First-principles data

molybdenum, under uniaxial strain of +2.4% in the [001] direction, other dimensions fixed by PET-MAD-S 1.6 (machine-learned potential) -> elastic strain energy 8.374 meV per atom, axial stress under uniaxial loading (tensile positive) 7.089 GPa
monoclinic La2ScInO6 (space group P21/c, no. 14) by evGW0@r²SCAN -> calculated bandgap energy 5.73 eV
Sr2Fe2O5 (space group Pbcm), +0.8% uniaxial strain along [010] by r2SCAN -> volume 13.5 Å3/atom; vs experiment: unstrained Sr2Fe2O5 (Ima2): volume 13.57 Å³/atom (diffraction)
tetragonal Zr2AgNi3In2 (space group P-4m2, no. 115), -3% strain applied along the [001] axis by PET-OMat-S (machine-learned potential) -> elastic strain energy 2.633 meV per atom, axial stress under uniaxial loading (tensile positive) -1.770 GPa
BaSrAu3Ge4As (space group Pmm2) by PBEsol -> DOS within ~0.2 eV of EF 0.370 states/eV per atom
triclinic C11H13ClN2O (space group P-1, no. 2), +1% strain applied along the [100] axis by HSE06+D3 (remark: doubtful) -> direction-averaged hole mass mh (harmonic mean) 5.696 m₀
MgCdBeZnS4 (space group I-4) by HSE06 -> volume 20.2 Å3/atom
monoclinic ZrW2TaC4 (space group C2/m, no. 12) by r2SCAN -> DOS within ~0.2 eV of EF 0.252 states/eV per atom